Simulation summary

With r²SCAN, we obtain for PbCdF$_{4}$ (P4/mmm) (at 20 gigapascals) an atomic volume of 13.0 Å^3/atom.

With GFN1-xTB (tight binding), we obtain for Pt$_{8}$SeS$_{7}$ (P1) an atomic volume of 18.0 Å^3/atom.

With r2SCAN+D3(BJ), we obtain for C$_{18}$H$_{8}$N$_{4}$Se$_{2}$ (C2/m) (at 1 gigapascals) an atomic volume of 9.8 Å^3/atom.

Calculations on Ga$_{7}$P$_{4}$As$_{3}$ (R3m) with GGA-PBEsol yield an atomic volume of 21.2 Å^3/atom.

Calculations on Co$_{4}$NiSi$_{5}$ (P4/m) with HSE (remark: doubtful) yield an atomic volume of 10.6 Å^3/atom.

With PBEsol+D3(BJ), we obtain for anorpiment (diarsenic trisulfide) (remark: doubtful: it relaxed to a cell whose proportions differ from the given one's by over 8%) an atomic volume of 21.3 Å^3/atom. Experimentally, it has a volume of 24.42 Å³/atom (diffraction).

Calculations on TiNi$_{2}$Si$_{3}$ (R3m) with GGA-PBEsol yield an atomic volume of 13.5 Å^3/atom.

Calculations on Ru$_{3}$ZnSi$_{2}$ (P4/mmm) (at 9 gigapascals) with GGA-PBEsol yield an atomic volume of 12.2 Å^3/atom.

With PET-OMat-S (machine-learned potential), we obtain for Cr$_{3}$Al$_{2}$B$_{2}$ (Cmmm) (+2% biaxial strain parallel to (001)) (remark: not the ground state) an atomic volume of 11.1 Å^3/atom.

Calculations on PdAl$_{6}$ (P4/mmm) with SOGGA yield an atomic volume of 16.6 Å^3/atom.

Calculations on BaCaZn$_{2}$ (R3m) with vdW-DF-cx yield an atomic volume of 31.1 Å^3/atom.

With optPBE-vdW, we obtain for Sb$_{8}$S$_{9}$ (R-3m) an atomic volume of 26.5 Å^3/atom.

Calculations on Ga$_{4}$PAs$_{3}$ (Amm2) with GGA-PBEsol yield an atomic volume of 22.0 Å^3/atom.

Calculations on Tl2Cu2ZrSe4 (C2/m) (-1% biaxial strain in the (001) plane) with PET-MAD-S 1.6 (machine-learned potential) yield an atomic volume of 23.4 Å^3/atom.

With PET-MAD-S 1.6 (machine-learned potential), we obtain for KClF6 (R-3m) (+1.6% biaxial strain in the (11-20) plane) an atomic volume of 15.1 Å^3/atom.

Calculations on TaPb$_{2}$ (Fddd) (+1% axial strain in the [010] direction) with PET-OMat-S (machine-learned potential) yield an atomic volume of 24.8 Å^3/atom.

With HSE06+D3, we obtain for Hf$_{4}$ZrS$_{5}$Se$_{5}$ (P3m1) an atomic volume of 24.3 Å^3/atom.

Calculations on SrFe$_{2}$Se$_{4}$ (I4/m) with SevenNet-0 (machine-learned potential) yield an atomic volume of 23.7 Å^3/atom.

With r2SCAN+rVV10, we obtain for CoRu$_{2}$Sb (Fm-3m) (+3% biaxial strain parallel to (111)) an atomic volume of 14.9 Å^3/atom.

Calculations on TaW$_{2}$C$_{2}$ (R-3m) with optPBE-vdW yield an atomic volume of 12.2 Å^3/atom.

With r2SCAN+SOC, we obtain for Y$_{3}$Zn$_{2}$Ga (P-3m1) (+2.4% biaxial strain parallel to (0001)) an atomic volume of 23.6 Å^3/atom.

Calculations on MgHg$_{4}$S$_{5}$ (P6$_{3}$mc) with GGA-PBEsol yield an atomic volume of 24.9 Å^3/atom.

With MACE-MPA-0 (machine-learned potential), we obtain for Ba₂IrHgN (P4/mmm) an atomic volume of 27.8 Å^3/atom.

Calculations on Ti$_{2}$Ni$_{2}$Zn$_{3}$ (C2/m) with MACE-MPA-0 (machine-learned potential) yield an atomic volume of 14.0 Å^3/atom.

With GGA-PBEsol, we obtain for MnPtNiGa (F-43m) an atomic volume of 13.2 Å^3/atom.

With PET-OMat-S (machine-learned potential), we obtain for Ni2Cu5 (R-3m) an atomic volume of 11.5 Å^3/atom.

Calculations on V4Pd (Fmmm) (at 12 GPa) with HSE yield an atomic volume of 12.7 Å^3/atom.

With r²SCAN, we obtain for Tl$_{2}$BaCd$_{2}$Se$_{4}$ (C2/m) an atomic volume of 32.4 Å^3/atom.

Calculations on Cd$_{3}$Zn$_{3}$S$_{2}$Se$_{4}$ (Cm) with MACE-MPA-0 (machine-learned potential) yield an atomic volume of 25.6 Å^3/atom.

Calculations on Y2S2Se (R-3m) with rev-vdW-DF2 yield an atomic volume of 26.2 Å^3/atom.

With PET-OMat-S (machine-learned potential), we obtain for cubic niobium stannide (-1% biaxial strain parallel to (110)) an atomic volume of 18.8 Å^3/atom. When unstrained Nb3Sn (Pm-3n) is measured, the volume is 18.64 Å³/atom (diffraction).

Calculations on AgNi2InSb (P3m1) with PET-OMat-S (machine-learned potential) yield an atomic volume of 17.5 Å^3/atom.